Compound & Space group & System & Functional & Remark & Result & lab value \\
\hline
In2NaLiO2 & #123 & 1 + 1 superlattice & PBE & doubtful: the k-mesh, or the interpolation on it, may be too coarse & density of states within about 0.4 eV of the Fermi level 0.211 states/eV per atom & - \\
LaThAg4 & #191 & 2 + 2 superlattice & PBEsol & - & density of states within about 0.4 eV of the Fermi level 0.765 states/eV per atom & - \\
V6NiSi & P-4m2 & 2 + 2 superlattice & PBEsol & - & density of states within about 0.4 eV of the Fermi level 1.189 states/eV per atom & - \\
SnPbCSi & #25 & 1 + 1 superlattice & PBEsol & - & density of states within about 0.4 eV of the Fermi level 0.247 states/eV per atom & - \\
ZrTi & #187 & 3 + 3 superlattice & AM05 & - & density of states within about 0.4 eV of the Fermi level 1.193 states/eV per atom & - \\
Cu2OSe & C2 & - & PBEsol & - & density of states within about 0.4 eV of the Fermi level 0.400 states/eV per atom & - \\
ZrScRu6C2 & #123 & 2 + 2 superlattice & PBE & - & density of states within about 0.4 eV of the Fermi level 0.462 states/eV per atom & - \\
AuCuSn & #139 & - & LDA & - & density of states within about 0.4 eV of the Fermi level 0.312 states/eV per atom & - \\
NbPbS2 & P63/mmc & - & PBEsol & - & density of states within about 0.4 eV of the Fermi level 0.330 states/eV per atom & - \\
Ru2Co3Ni3 & #115 & - & PBE & - & density of states within about 0.4 eV of the Fermi level 1.372 states/eV per atom; spin polarisation near the Fermi level -16.24 %; largest spin moment on one atom 1.642 μB & - \\
TiTaRu2 & #123 & - & rSCAN & doubtful & density of states within about 0.4 eV of the Fermi level 0.655 states/eV per atom & - \\
Ga2CO & R3m & - & optB88-vdW & - & density of states within about 0.4 eV of the Fermi level 0.115 states/eV per atom & - \\
La3Pb & Pm-3m & - & r2SCAN & - & density of states within about 0.4 eV of the Fermi level 1.206 states/eV per atom & - \\
NbCrAlC & #186 & - & PBE & - & density of states within about 0.4 eV of the Fermi level 0.585 states/eV per atom & - \\
CrNiAs & #25 & - & PBEsol & - & density of states within about 0.4 eV of the Fermi level 0.925 states/eV per atom; spin polarisation near the Fermi level 9.29 %; largest spin moment on one atom 2.462 μB & CrNiAs (P-62m): ordered moment 1.25 μB (powder, for Cr, neutron diffraction) \\
CoNiSi4 & R-3m & - & PBE & - & density of states within about 0.4 eV of the Fermi level 0.185 states/eV per atom & - \\